| formula | symmetry | system | functional | remark | result | expt. |
|---|---|---|---|---|---|---|
| MnFeAs | P4/nmm | +3% uniaxial strain along [110] | DFT (PBEsol) | - | net moment 0.00 μB per atom | - |
| tetragonal PbAu₂O₄ | I4₁/a, #88 | - | MACE-MPA-0 (machine-learned potential) | - | shear modulus (Hill average) 32.59 GPa; Young's modulus (Hill average) 83.90 GPa; elastic constant C11 97.21 GPa; elastic constant C12 36.95 GPa; elastic constant C13 43.19 GPa; elastic constant C33 171.4 GPa | - |
| TiSiO4 | Cmmm | - | r²SCAN+D3(BJ) | - | mean electron mass 0.92 electron masses | - |
| tetragonal Sn₂BiTaO₆ | I4/m, #87 | - | SevenNet-0 (machine-learned potential) | - | energy of formation -1.65 eV per atom | - |
| spinel Mg₂GeO₄ | - | - | HSE06@PBE | - | calculated band gap 5.14 eV | Mg2GeO4 (spinel, Fd-3m): optical gap = 5.1 eV (film, spectroscopic ellipsometry) |
| ZrSiTe | - | sheet | DFT-LDA | - | work function 4.96 eV | - |
| orthorhombic ScF₃ | Pnma, #62 | - | DFT (PBE) | - | density 3.711 g/cm³; mean distance to the nearest neighbour 2.054 Å; lattice constant a 5.492 Å; lattice constant b 6.916 Å; lattice constant c 4.804 Å; mean distance from the Sc site to its 8 nearest neighbours 2.190 Å | density = 4 g/cm³ (ScF3(II), orthorhombic, X-ray density, metastable phase made at 100 kbar) |
| trigonal ordered In₀.₅Ga₀.₅As | P3m1, #156 | - | PBE+D3(BJ) | - | volume 25.9 Å³ per atom | - |
| MnIn2TiO6 | P-6m2 | - | DFT-LDA | - | density 6.263 g/cm³; mean distance to the nearest neighbour 1.973 Å; lattice constant a 3.317 Å; lattice constant c 11.92 Å; mean distance from the Mn site to its 5 nearest neighbours 1.914 Å | - |
| tetragonal ordered MnCd₀.₅Zn₀.₅O₂ | P4/mmm, #123 | - | SevenNet-l3i5 (machine-learned potential) | not the ground state | bulk modulus 152 GPa | - |
| rhombohedral ordered ZnS₀.₈Se₀.₂ | R3m, #160 | - | r²SCAN+D4 | - | calculated smallest direct gap 2.239 eV | - |
| VGe2Sb | R3m | - | DFT-LDA | - | density of states within about 0.2 eV of the Fermi level 0.821 states/eV per atom; mean Fermi velocity 2.376 10⁵ m/s | - |
| rhombohedral ordered Hg₀.₅Zn₀.₅S₀.₅Se₀.₅ | R3m, #160 | - | DFT (PBE) | - | bulk modulus 53 GPa | - |
| cubic CsSrBr₃ | Pm3̄m, #221 | - | DFT (PBEsol) | - | mean electronic relative permittivity 2.894; long-wavelength refractive index (mean over directions) 1.701; birefringence (extraordinary less ordinary index) 0.000 | - |
| CsCl-type TaMo | - | - | EAM (force field) | - | volume 16.7 Å³ per atom | - |
| BaLi2Se2 | I4/mmm | - | DFT (PBEsol) | - | calculated band gap 1.60 eV | - |
| hexagonal ordered Al₀.₂₅Ga₀.₇₅BNP | P6̄m2, #187 | (0001) in-plane biaxial strain of +2% | PBE+D3(BJ) | doubtful: the gap is so narrow that the bands may be inverted | mean electron mass 0.12 electron masses | - |
| B2 NbRu | Pm3̄m, #221 | - | DFT (r2SCAN) | - | volume 15.9 Å³ per atom | volume = 16.14 Å³/atom (diffraction) |
| tetragonal K₂TaVO₆ | P4mm, #99 | - | DFT (PBE) | - | volume 14.9 Å³ per atom | - |
| NbSSe | R3m | - | DFT (r2SCAN) | - | density of states within about 0.2 eV of the Fermi level 0.910 states/eV per atom; mean Fermi velocity 2.236 10⁵ m/s | - |
| Pd2Te2SeS | Pm | - | PET-MAD-S 1.6 (machine-learned potential) | without LO-TO splitting | top optical phonon 246 cm⁻¹ | - |
| tetragonal TiVO₄ | I4̄m2, #119 | (001) in-plane biaxial strain of -0.75% | MACE-MPA-0 (machine-learned potential) | - | volume 11.6 Å³ per atom | - |
| rhombohedral CoZnTe₂ | R3m, #160 | uniaxial strain ∥ [11̄00]: -3% | DFT (PBEsol) | - | density of states within about 0.2 eV of the Fermi level 0.707 states/eV per atom; mean Fermi velocity 3.542 10⁵ m/s; spin polarisation near the Fermi level -13.23 %; largest spin moment on one atom 1.212 μB; energy relative to the unstrained cell 3.593 meV/atom; uniaxial stress, positive in tension -1.385 GPa | - |
| MgMn2Se3 | Cmcm | -1.5% biaxial strain in the (001) plane | DFT (PBEsol) | - | largest spin moment on one atom 4.489 μB | - |